Simulation summary

Calculations on hcp aluminum with PET-MAD-S 1.6 (machine-learned potential) yield a V/N of 16.0 Å³/atom. In the lab, Al (Fm-3m) shows a volume of 16.41 Å³/atom (diffraction).
Calculations on La2CdTiO6 (Fm-3m) with CHGNet 0.3.0 (machine-learned potential) yield a V/N of 13.7 Å³/atom.
With PET-OMat-S (machine-learned potential), we obtain for Co₂Pd₂Mn (R3m) (-2.4% biaxial strain in the (0001) plane) a V/N of 13.0 Å³/atom.
Calculations on TaNb3Se8 (P2/m) (+0.5% biaxial strain in the (100) plane) with SevenNet-l3i5 (machine-learned potential) yield a V/N of 22.6 Å³/atom.
Calculations on HfZrMo₂N₄ (Pmm2) (-2% biaxial strain in the (001) plane) with r2SCAN yield a V/N of 10.6 Å³/atom.
Calculations on V₃Ge (P6₃/mmc) with r2SCAN yield a V/N of 13.5 Å³/atom. Measurements on V3Ge (Pm-3n) find a volume of 13.65 Å³/atom (diffraction).
With r2SCAN, we obtain for Fe₄As (Pm3̄m) a V/N of 16.6 Å³/atom.
Calculations on BST50 (Pmm2) (at 6 GPa) with rigid-ion Morse (force field) yield a V/N of 12.0 Å³/atom.
Calculations on Ag₆InSn (P4/mmm) (+3% biaxial strain in the (001) plane) with LDA yield a V/N of 17.5 Å³/atom.
With PBE, we obtain for D0a TaNi₃ (-1.2% uniaxial strain along [010]) a V/N of 12.3 Å³/atom. In experiments on unstrained TaNi3 (Pmmn), the volume is 12.22 Å³/atom (diffraction).
With PBEsol, we obtain for SnHfO₄ (P4̄2₁m) (+1.5% uniaxial strain along [110]) a V/N of 12.4 Å³/atom.
Calculations on TaAl₂ (Fm3̄m) with PBE yield a V/N of 20.5 Å³/atom.
Calculations on palladium(II) selenide (P4₂/m) (+1% uniaxial strain along [100]) with MACE-MPA-0 (machine-learned potential) yield a V/N of 21.0 Å³/atom. Measurements on unstrained PdSe (P42/mbc) find a volume of 19.50 Å³/atom (153 K, diffraction).
Calculations on MgRuAs₂ (R3m) with PET-OMAD-S (machine-learned potential) yield a V/N of 22.8 Å³/atom.
With PET-OMat-S+D3(BJ) (machine-learned potential), we obtain for Y₆ScGaN₈ (C2/m) (-1.5% uniaxial strain along [010]) a V/N of 13.3 Å³/atom.
With Stillinger-Weber (force field), we obtain for Hg₂Zn₂SeTe₃ (Pm) (-1% biaxial strain in the (001) plane) a V/N of 29.1 Å³/atom.
With r2SCAN, we obtain for Ba2ZrSnO6 (Fm-3m) a V/N of 14.5 Å³/atom.
Calculations on copper(I) oxide (Pn3̄m) (+1.5% uniaxial strain along [111]) with PBE+U yield a V/N of 13.9 Å³/atom. Experimentally, unstrained Cu2O (Pn-3m) has a volume of 12.97 Å³/atom (diffraction).
Calculations on ordered Ge₀.₅Si₀.₅P (Cm) with PBEsol yield a V/N of 16.6 Å³/atom.
With r²SCAN+D3(BJ), we obtain for AlB₃As₄ (Pmm2) a V/N of 20.2 Å³/atom.
Calculations on Ruddlesden-Popper strontium orthostannate (I4/mmm) (+1.2% biaxial strain in the (100) plane) with SevenNet-0 (machine-learned potential) yield a V/N of 15.7 Å³/atom.
With PET-OMat-S (machine-learned potential), we obtain for ordered W₀.₅Mo₀.₅N (P3̄m1) (-1% biaxial strain in the (0001) plane) a V/N of 10.0 Å³/atom.
Calculations on ScCu2InO4 (C2/m) with MACE-MPA-0 (machine-learned potential) yield a V/N of 13.8 Å³/atom.
With PET-OMat-S (machine-learned potential), we obtain for Hf2Ti3N5 (R-3m) (+2.4% uniaxial strain along [0001]) a V/N of 10.6 Å³/atom.